First-principles data

## lanthanum hexaboride [Pm-3m, No. 221]
revPBE results
density of states within about 0.2 eV of the Fermi level: 0.131 states/eV per atom

## PtAgCuAl [Pmmm, No. 47], uniaxial ε_[010] = +1%, ε⊥ = 0
TPSS results
density of states within about 0.2 eV of the Fermi level: 0.364 states/eV per atom
mean Fermi velocity: 7.273 10⁵ m/s

## NiCuIn [P63/mmc, No. 194]
PBEsol results
density of states within about 0.2 eV of the Fermi level: 0.486 states/eV per atom

## RuIr [Pm-3m]
TPSS results
density of states within about 0.2 eV of the Fermi level: 1.465 states/eV per atom
mean Fermi velocity: 4.224 10⁵ m/s
spin polarisation near the Fermi level: -9.01 %
largest spin moment on one atom: 0.960 μB

## YP2 [P6/mmm]
LDA+SOC results
density of states within about 0.2 eV of the Fermi level: 0.403 states/eV per atom
mean Fermi velocity: 9.345 10⁵ m/s

## BiNbP2I2 [P2/m]
r2SCAN+rVV10 results
density of states within about 0.2 eV of the Fermi level: 0.431 states/eV per atom

## HfMoSeTe3 [P3m1], +2% biaxial strain in the (0001) plane
LDA results
density of states within about 0.2 eV of the Fermi level: 0.251 states/eV per atom

## carborundum [Pmma, No. 51]
PBEsol results
density of states within about 0.2 eV of the Fermi level: 0.211 states/eV per atom

## CsCl-type SiRu [Pm-3m, No. 221]
optB88-vdW results
density of states within about 0.2 eV of the Fermi level: 0.143 states/eV per atom

## TaMo2CN2 [P-6m2, No. 187]
PBE results
density of states within about 0.2 eV of the Fermi level: 0.306 states/eV per atom

## iron palladium [P-6m2, No. 187]
PBE results
density of states within about 0.2 eV of the Fermi level: 0.989 states/eV per atom
mean Fermi velocity: 3.208 10⁵ m/s
spin polarisation near the Fermi level: -71.04 %
largest spin moment on one atom: 2.890 μB
experiment: FePd (CuAuI type, P4/mmm): ordered moment = 2.85 μB (for Fe)

## η-AuSn4 [Ccce, No. 68]
PBE results
density of states within about 0.2 eV of the Fermi level: 0.454 states/eV per atom

## ordered Sn0.5Ge0.5 [P63/mmc, No. 194]
PBEsol results
density of states within about 0.2 eV of the Fermi level: 0.506 states/eV per atom
energy relative to the I-4m2 structure: 42.56 meV/atom

## RuCo [Pm-3m, No. 221]
PBE results
density of states within about 0.2 eV of the Fermi level: 1.784 states/eV per atom
mean Fermi velocity: 3.160 10⁵ m/s
spin polarisation near the Fermi level: -42.83 %
largest spin moment on one atom: 1.450 μB
energy relative to the CuPt type structure: 131.5 meV/atom

## L12 scandium trialuminide, at a pressure of 8 GPa
LDA results
density of states within about 0.2 eV of the Fermi level: 0.303 states/eV per atom
mean Fermi velocity: 7.560 10⁵ m/s

## GaNbSe2Te2 [P-6m2, No. 187]
LDA results
density of states within about 0.2 eV of the Fermi level: 1.137 states/eV per atom

## ZnGePSb [Pmm2, No. 25], at the lattice parameters of ZnSiPSb
PBE results
remark: doubtful
density of states within about 0.2 eV of the Fermi level: 0.175 states/eV per atom

## CdCu3O4 [Pm-3m, No. 221]
PW91 results
density of states within about 0.2 eV of the Fermi level: 0.702 states/eV per atom

## InB2N2Sb [P3m1, No. 156], at a pressure of 3 GPa
r2SCAN+D3(BJ) results
density of states within about 0.2 eV of the Fermi level: 0.122 states/eV per atom

## RuCu2 [Fm-3m, No. 225], at the lattice parameters of CoCu2
r²SCAN results
remark: doubtful
density of states within about 0.2 eV of the Fermi level: 0.380 states/eV per atom
spin polarisation near the Fermi level: -46.91 %

## hcp nickel [P63/mmc, No. 194]
PBEsol results
density of states within about 0.2 eV of the Fermi level: 1.996 states/eV per atom
spin polarisation near the Fermi level: -82.61 %
largest spin moment on one atom: 0.599 μB
experiment: Ni (Fm-3m): ordered moment = 0.6 μB (for Ni, reduced to saturation at 0 K)

## ScTiIr4 [F-43m, No. 216]
revPBE results
density of states within about 0.2 eV of the Fermi level: 0.817 states/eV per atom

## TaWS3Se [P3m1]
LDA+SOC results
density of states within about 0.2 eV of the Fermi level: 0.398 states/eV per atom

## γ-Nb4N3 [I4/mmm, No. 139], +2% (001) biaxial strain
LDA results
density of states within about 0.2 eV of the Fermi level: 0.422 states/eV per atom